DFT results

With HSE06, we obtain for triclinic LiCaYMg3N4 (space group P1, no. 1) a calculated least direct gap of 3.28 eV and a calculated band gap with spin-orbit coupling of 3.18 eV.
With HSE06, we obtain for tetragonal Sn2NbO4 (space group P42/m, no. 84) a calculated least direct gap of 1.87 eV.
Calculations on InAlSeS (space group C2/c) with HSE06 yield a calculated least direct gap of 2.20 eV and a calculated band gap with spin-orbit coupling of 2.14 eV.
With HSE06, we obtain for tetragonal La4O5Te (space group I-4m2, no. 119) a calculated least direct gap of 2.20 eV and a calculated band gap with spin-orbit coupling of 1.90 eV.
With HSE06, we obtain for orthorhombic Zn(SH)2 (space group Fdd2, no. 43) a calculated least direct gap of 4.28 eV, a density of 2.41 g/cm³ and an energy above competing phases of 8 meV/atom.
Calculations on trigonal AgGaP2S6 (space group P312, no. 149) with HSE06 yield a calculated least direct gap of 2.40 eV.
With HSE06, we obtain for monoclinic BeV2O6 (space group C2, no. 5) a calculated least direct gap of 4.07 eV.
With HSE06, we obtain for monoclinic H4Si3O4 (space group P21, no. 4) a calculated least direct gap of 7.37 eV.
With HSE06, we obtain for orthorhombic AlAmN2 (space group Fdd2, no. 43) a calculated least direct gap of 1.92 eV and a calculated band gap with spin-orbit coupling of 1.73 eV.
With HSE06, we obtain for cubic SiAs4Se8 (space group F-43m, no. 216) a calculated least direct gap of 1.75 eV and a calculated band gap with spin-orbit coupling of 0.98 eV.
Calculations on Li2AgIn4Rh5F30 (space group P-3) with r²SCAN yield a calculated least direct gap of 0.76 eV.
Calculations on stannite Ag2CdGeSe4 with HSE06 yield a calculated least direct gap of 0.88 eV.
With HSE06, we obtain for cubic Ba4Al6O13 (space group I-43m, no. 217) a calculated least direct gap of 4.62 eV.
Calculations on PbSe2O5 (space group P21/c) with HSE06 yield a calculated least direct gap of 4.46 eV and a calculated band gap with spin-orbit coupling of 4.28 eV.
With HSE06, we obtain for orthorhombic KLiSiAs2 (space group Fddd, no. 70) a calculated least direct gap of 1.82 eV and a calculated band gap with spin-orbit coupling of 1.73 eV.
Calculations on Ca10AgO2(PO4)6 (space group P-3) with HSE06 yield a calculated least direct gap of 1.54 eV.
Calculations on marcasite-type ruthenium diarsenide with HSE06 yield a calculated least direct gap of 1.59 eV, a density of 8.41 g/cm³ and an energy above competing phases of -156 meV/atom. When it is measured, the density is 8.25 g/cm³ (marcasite, from X-ray cell).
Calculations on tetragonal PbHf2SiO8 (space group I-42m, no. 121) with HSE06 yield a calculated least direct gap of 2.83 eV and a calculated band gap with spin-orbit coupling of 2.77 eV.
With r²SCAN, we obtain for tetragonal CsScO2 (space group I-42d, no. 122) a calculated least direct gap of 4.49 eV.
Calculations on cubic lutetium aluminum garnet (Lu3Al5O12) (space group Ia-3d, no. 230) with HSE06 yield a calculated least direct gap of 6.66 eV and a calculated band gap with spin-orbit coupling of 6.62 eV. Experiment gives Lu3Al5O12 (Ia-3d) an optical gap of 7.5 eV (garnet, Ce3+-activated phosphor host) and a band gap of 7.0 eV (garnet).
With HSE06, we obtain for monoclinic ordered Cd0.25Zn0.75O (space group P21, no. 4) a calculated least direct gap of 2.00 eV and a calculated band gap with spin-orbit coupling of 1.99 eV. In experiments on Cd0.25Zn0.75O (alloy, P63mc), the band gap is 2.46 eV (film, near-band-edge luminescence).
With HSE06, we obtain for hexagonal KNbO2 (space group P-6m2, no. 187) a calculated least direct gap of 2.31 eV and a calculated band gap with spin-orbit coupling of 1.81 eV.
With HSE06, we obtain for Ge4Se3S (space group P63mc) a calculated least direct gap of 0.35 eV and a calculated band gap with spin-orbit coupling of 0.34 eV. Experimentally, GeS0.25Se0.75 (alloy, Pnma) has a band gap of 1.27 eV (nanostructure, diffuse reflectance).
With HSE06, we obtain for tetragonal nitrous anhydride (N2O3) (space group P-421m, no. 113) a calculated least direct gap of 3.95 eV.